TiSi [P4/nmm]
functional: r2SCAN
density of states within about 0.2 eV of the Fermi level: 0.938 states/eV per atom

MoReS<sub>4</sub>, 2D sheet
functional: rSCAN
density of states within about 0.2 eV of the Fermi level: 0.477 states/eV per atom

Co<sub>4</sub>HfZrSi<sub>4</sub> [P4/mmm], +1.2% [110] uniaxial strain
functional: LDA
density of states within about 0.2 eV of the Fermi level: 0.573 states/eV per atom

HfCoNiSi2 [I-4m2]
functional: RPBE
density of states within about 0.2 eV of the Fermi level: 0.580 states/eV per atom
spin polarisation near the Fermi level: 5.94 %
largest spin moment on one atom: 0.492 μB

La<sub>2</sub>In [P6<sub>3</sub>/mmc]
functional: r2SCAN
density of states within about 0.2 eV of the Fermi level: 1.372 states/eV per atom

In [Im-3m]
functional: r2SCAN
density of states within about 0.2 eV of the Fermi level: 0.445 states/eV per atom
mean Fermi velocity: 15.87 10⁵ m/s
elastic constant C11: 37.63 GPa
elastic constant C12: 43.15 GPa
elastic constant C44: 6.41 GPa

Ag<sub>6</sub>ZnSn [Pmm2], at p = 2.5 GPa
functional: PBE+D3
density of states within about 0.2 eV of the Fermi level: 0.324 states/eV per atom

HfTlAlBi2 [P-4m2]
functional: revPBE
density of states within about 0.2 eV of the Fermi level: 0.686 states/eV per atom

V<sub>4</sub>C<sub>3</sub>N [Pm-3m]
functional: LDA
density of states within about 0.2 eV of the Fermi level: 0.560 states/eV per atom

Ag2As2S3Te3 [Cm]
functional: PBEsol
density of states within about 0.2 eV of the Fermi level: 0.354 states/eV per atom

cubic TaC, at p = 2.5 GPa
functional: PBEsol
density of states within about 0.2 eV of the Fermi level: 0.311 states/eV per atom
mean Fermi velocity: 9.667 10⁵ m/s
Drude plasma energy (mean over directions): 8.324 eV
resistivity times mean free path, ρλ (mean over directions): 6.942 10⁻¹⁶ Ω m²
observed: TaC (Fm-3m) at ambient pressure: plasma energy 7.9 eV (fit to optical phase data)

Ru<sub>2</sub>Ge [P6<sub>3</sub>/mmc], at p = 4.5 GPa
functional: SCAN
density of states within about 0.2 eV of the Fermi level: 0.913 states/eV per atom
spin polarisation near the Fermi level: -49.39 %
largest spin moment on one atom: 1.115 μB

ordered WGe<sub>0.5</sub>Si<sub>1.5</sub> [Amm2]
functional: PBE
remark: doubtful: the k-mesh, or the interpolation on it, may be too coarse
density of states within about 0.2 eV of the Fermi level: 0.128 states/eV per atom

CdFeO<sub>2</sub> [P4/mmm], at p = 1.5 GPa
functional: PW91+U
density of states within about 0.2 eV of the Fermi level: 0.070 states/eV per atom
spin polarisation near the Fermi level: 63.55 %
largest spin moment on one atom: 3.702 μB

RuIr [P-6m2], biaxial ε<sub>∥</sub> = -0.5%, (10-10) plane
functional: PBE
density of states within about 0.2 eV of the Fermi level: 0.908 states/eV per atom
mean Fermi velocity: 5.405 10⁵ m/s
energy relative to the unstrained cell: 1.611 meV/atom
mean in-plane stress, positive in tension: -3.586 GPa

Ga<sub>3</sub>AlN<sub>3</sub>P [P3m1], under +2.25% shear between [0001] and [1-100]
functional: LDA
density of states within about 0.2 eV of the Fermi level: 0.057 states/eV per atom
energy relative to the unstrained cell: 1.341 meV/atom
shear stress: 1.470 GPa